Simulation summary

Ga in Cmce by DFT-PBE -> volume per atom 20.7 A^3/atom; vs lab value: volume = 19.59 Å³/atom (diffraction)
trigonal SSeZn$_{2}$ in #156, -1.5% biaxial strain parallel to (0001) by DFT-PBEsol -> stiffness matrix element C33 147.3 GPa, stiffness matrix element C44 24.69 GPa, ΔE vs. the undeformed cell 5.092 meV per atom, average in-plane normal stress (+ tensile, − compressive) -2.264 GPa, Poisson's ratio (Voigt–Reuss–Hill average) 0.326, polycrystalline longitudinal sound velocity 4.904 km/s
hexagonal nickel monoantimonide by DFT-PBEsol -> Debye temperature derived from elastic moduli 327.2 K
cubic AuGa in #198 by DFT-PBEsol -> DOS near E$_{F}$ (about ±0.2 eV) 0.309 states/eV per atom
hexagonal diamond Si in P63/mmc, -1.5% biaxial strain in the (10-10) plane by DFT-PBE -> ΔE vs. the undeformed cell 6.143 meV per atom, average in-plane normal stress (+ tensile, − compressive) -3.252 GPa
rock-salt silver monobromide, at 4 GPa by GW (G0W0 from PBE) -> calculated lowest direct band-gap energy E$_{dir}$ 4.139 eV; vs lab value: AgBr (phase not stated) at ambient pressure: smallest direct gap = 4.44 eV (4.2 K, exciton peak plus binding energy, optical absorption)
NbC in P-6m2 by DFT-PBEsol -> DOS near E$_{F}$ (about ±0.2 eV) 0.806 states/eV per atom, average Fermi velocity 3.708 10⁵ m/s, ħω_p (directional average) 5.500 eV, intraband plasma energy for polarisation parallel to the basal plane 5.647 eV, bare c-axis plasma frequency ω$_{p}$,c 5.193 eV, bulk resistivity × MFP, directional mean 6.969 10⁻¹⁶ Ω m²
trigonal Ag$_{2}$CdS$_{2}$ in #164 by vdW-DF-C09 -> enthalpy of formation -0.36 eV/atom
cubic Ag (metallic silver) in #225, at 15 GPa by DFT-r2SCAN -> volume per atom 15.5 A^3/atom; vs lab value: Ag (Fm-3m) at ambient pressure: volume = 17.05 Å³/atom (293 K, diffraction)
cubic boron monoarsenide, uniaxial [001] strain of +1.6% by HSE06@PBE -> calculated energy band gap 1.68 eV; vs lab value: unstrained BAs (zincblende, F-43m): band gap = 1.83 eV (single crystal, UV-Vis transmission)
alpha-ditantalum carbide, -3.6% biaxial strain parallel to (0001) by DFT-r2SCAN -> intrinsic resistivity at 300 K 12.8 uOhm cm; vs lab value: unstrained Ta2C (P-3m1): resistivity = 49 μΩ cm (293 K)
rhombohedral C$_{2}$VWZr in #160 by PET-OMat-S (machine-learned potential) (remark: without LO-TO splitting) -> highest-frequency Γ mode without LO–TO splitting 643 1/cm
AlB2-type niobium diboride in #191 by DFT-PBEsol -> basal-plane ρλ 6.113 10⁻¹⁶ Ω m², out-of-plane (c-axis) ρλ product 5.849 10⁻¹⁶ Ω m²
L12 AlZr$_{3}$, at 8 GPa by DFT-r2SCAN -> intrinsic resistivity at 300 K 30.8 uOhm cm; vs lab value: AlZr3 (Pm-3m) at ambient pressure: resistivity = 93 μΩ cm (293 K)
tetragonal AlCuTi$_{2}$ in #123 by PET-OMAD-S (machine-learned potential) -> modulus of rigidity (Hill average) 39.15 GPa, VRH-averaged elastic modulus E 105.6 GPa, stiffness matrix element C11 141.8 GPa, stiffness matrix element C12 88.34 GPa, stiffness matrix element C13 114.6 GPa, stiffness matrix element C33 145.4 GPa
cubic OSTi in #198, in the ZrOS lattice by DFT-HSE06 -> calculated energy band gap 2.53 eV